DFT results

Q: What does r2SCAN meta-GGA give for AlAgCo2 [#156] (-1% uniaxial strain along [1-100]) (remark: without LO-TO splitting)?
A: The highest optical phonon frequency at Γ is 327 1/cm.

Q: What does MACE-MPA-0 (machine-learned potential) give for Ni3Ti5 [#123]?
A: The polycrystalline shear modulus in the Voigt-Reuss-Hill approximation is 37.76 GPa, the E_VRH is 103.7 GPa, the c11 is 193.9 GPa, the c12 is 108.1 GPa, the c13 is 122.7 GPa and the c33 is 144.8 GPa.

Task: estimate the r2SCAN meta-GGA result for Ga2Ag2Ba [#139].
Answer: crystal density 6.977 g/cm^3, avg. NN distance r_NN 2.800 Å, cell parameter a 4.861 Å, lattice constant c 9.921 Å and ⟨d⟩ from the Ga site to its 5 NNs 2.680 Å

Q: What does DFT-LDA give for Zn3Hf [#221] (remark: without LO-TO splitting)?
A: The highest optical phonon frequency at Γ is 200 1/cm.

Q: What does GGA-PBEsol give for Ca3Se2Te [#164]?
A: The c13 is 31.85 GPa, the c33 is 79.35 GPa, the c44 is 38.57 GPa, the polycrystalline Poisson's ratio ν (Hill average) is 0.232, the polycrystalline P-wave velocity is 4.648 km s⁻¹ and the speed of sound (shear waves, polycrystal) is 2.745 km s⁻¹.

Task: estimate the DFT-LDA result for BaSrTiSeS3 [P21] (remark: doubtful: it includes the strain energy of another functional's geometry).
Answer: ΔE_mix vs. P21/m BaSrTiS4 and P21/m BaSrTiSe4 12.96 meV/atom

Task: estimate the r2SCAN+D3(BJ) result for In2Te [#164].
Answer: electronic density of states near the Fermi level (within about 0.2 eV) 0.297 states/eV per atom

Task: estimate the r2SCAN meta-GGA result for PdCs2C2 [#164].
Answer: atomic volume 29.6 Å3/atom
Measurements on it find a volume of 29.02 Å³/atom (diffraction).

Q: What does GGA-PBEsol give for SnCdAuCuTe4 [#82]?
A: The bulk modulus is 51 GPa.

Task: estimate the HSE06 hybrid DFT result for Co2MnLu2 [#71] (remark: doubtful: it relaxed to a cell whose proportions differ from the given one's by over 8%).
Answer: total magnetic moment per atom 1.35 μB/atom

Q: What does r2SCAN meta-GGA give for SnCaBa2Se2S2 [#10]?
A: The E_form is -1.85 eV atom⁻¹.

Q: What does HSE06 hybrid DFT give for Pt3Ni [#166]?
A: The calculated energy gap is 0.00 eV.

Q: What does GGA-PBEsol give for Ga2SbSe4 [#87]?
A: The c33 is 81.25 GPa, the c44 is 8.34 GPa, the polycrystalline Poisson's ratio ν (Hill average) is 0.247, the polycrystalline P-wave velocity is 2.816 km s⁻¹, the speed of sound (shear waves, polycrystal) is 1.632 km s⁻¹ and the θ_D^el is 184.4 K.

Task: estimate the r2SCAN meta-GGA result for SrCuH4 [I4/mcm].
Answer: lowest optical-branch frequency at the BZ center (negative for an imaginary mode) -190.2 1/cm

Q: What does PET-MAD-S 1.6 (machine-learned potential) give for Li4Au4Y3Ca [#8]?
A: The polycrystalline shear modulus in the Voigt-Reuss-Hill approximation is 14.41 GPa, the E_VRH is 39.73 GPa, the highest Gamma-point phonon wavenumber of the calculated cell is 396.5 1/cm, the ΔE_mix vs. Imm2 CaAuLi and Imm2 YAuLi is -1.385 meV/atom, the polycrystalline Poisson's ratio ν (Hill average) is 0.379 and the polycrystalline P-wave velocity is 3.148 km s⁻¹.

Q: What does HSE06 hybrid DFT give for Nb2Ta2Zr [#12]?
A: The electronic density of states near the Fermi level (within about 0.2 eV) is 1.089 states/eV per atom.

Q: What does HSE06+BSE give for Al2Mg2S3Te2 [#164]?
A: The 589 nm refractive index with excitonic contributions included is 2.704.

Q: What does rev-vdW-DF2 give for SrSeS [#63] (remark: without LO-TO splitting)?
A: The highest optical phonon frequency at Γ is 346 1/cm.

Q: What does r2SCAN meta-GGA give for GaAl3PSb3 [Cm]?
A: The calculated minimum vertical band gap is 0.818 eV.

Task: estimate the GGA-PBEsol result for ordered Cs2Si0.5Ge0.5S3 [#8] (at 4 GPa).
Answer: calculated minimum vertical band gap 2.572 eV

Q: What does PBEsol+SOC give for Cd2BaO3 [#164] (remark: doubtful)?
A: The hole conductivity effective mass (directional harmonic mean) is 1.046 mₑ.

Task: estimate the HSE06 hybrid DFT result for In5Ga2P7 [#44].
Answer: E_form -0.37 eV atom⁻¹

Q: What does r2SCAN meta-GGA give for ZrMgLi2Se4 [#10]?
A: The atomic volume is 20.7 Å3/atom.

Q: What does DFT-LDA give for In4AgNi [#123] (at 6 GPa)?
A: The electronic density of states near the Fermi level (within about 0.2 eV) is 0.354 states/eV per atom.